AuPb3 (space group I-42m)
functional: r²SCAN+rVV10
net moment: 0.00 μB/atom

β′-arsenic(III) telluride
functional: r²SCAN+rVV10
bulk modulus: 25 GPa
measured: As2Te3 (C2/m): bulk modulus = 24 GPa (powder, high-pressure X-ray diffraction)